DFT results

1. W3MoSi8 [Cmmm], (010) facet, 3.9 Å thick film: DFT-PBE avg. NN distance rNN 2.515 Å, separation of the film's two opposite outermost atomic planes 2.492 Å, shortest interatomic distance d_min 2.462 Å
2. BN [F-43m], (110) surface, 16.6 Å film: DFT-PBE surface energy per unit area 2.78 J/m2
3. TaCr2 [P63/mmc], (10-10) surface, 12.6 Å film: DFT-r2SCAN (remark: doubtful) DOS near EF (about ±0.2 eV) 1.029 states/eV per atom
4. FeSbS [P21/c]: DFT-PBEsol a 5.975 Å, lattice constant b 5.843 Å, lattice parameter c 5.960 Å, volumetric mass density 7.261 g cm⁻³, avg. NN distance rNN 2.293 Å, lattice parameter β (conventional cell) 112.8 deg; vs experimental value: a = 6.049, b = 5.934, c = 6.051 Å (single crystal, single-crystal X-ray diffraction, on the paper's own axes), density 6.72 g/cm³ (gudmundite, measured on natural mineral)
5. KSbO3 [R-3], (11-20) facet, 11.0 Å thick film: DFT-PBE surface energy per unit area 0.54 J/m2
6. Ge2Si3 [P-1], As at the Ge position (As_Ge) (next to 2 Ge and 2 Si), 1-in-16 replacement: DFT (LDA) (remark: doubtful: the k-points may have missed a band edge, or a crossing of bands) calculated widest gap in the density of states around EF 0.487 eV
7. Nb2CSb MAX phase: r²SCAN+SOC DOS near EF (about ±0.2 eV) 0.502 states/eV per atom
8. α-CdP2, neutral P interstitial (P_i), supercell of 24 atoms: HSE06+D3(BJ) (remark: doubtful) calculated widest gap in the density of states around EF 0.770 eV, total spin moment ms of the cell 0.000 Bohr magnetons, largest local spin magnetic moment μ_spin 0.000 Bohr magnetons; vs experimental value: undoped CdP2 (phase not stated): band gap 2.02 eV
9. SrGa2H2 [P-3m1], neutral H interstitial (H_i), supercell of 30 atoms: DFT-PBE DOS near EF (about ±0.4 eV) 0.106 states/eV per atom
10. WMoS2Se2 [P-6m2], neutral S-on-Mo antisite defect (S_Mo), vs. pure elements, 24 atoms/cell: PBE+D3(BJ) energy of formation 5.03 eV
11. GeSiO4 [Cmmm], (010) facet, 6.1 Å thick film: DFT-r2SCAN surface energy per unit area 1.03 J/m2
12. InC [P63/mmc], (0001) facet, 12.5 Å thick film: DFT-PBEsol E_vac − EF 4.44 eV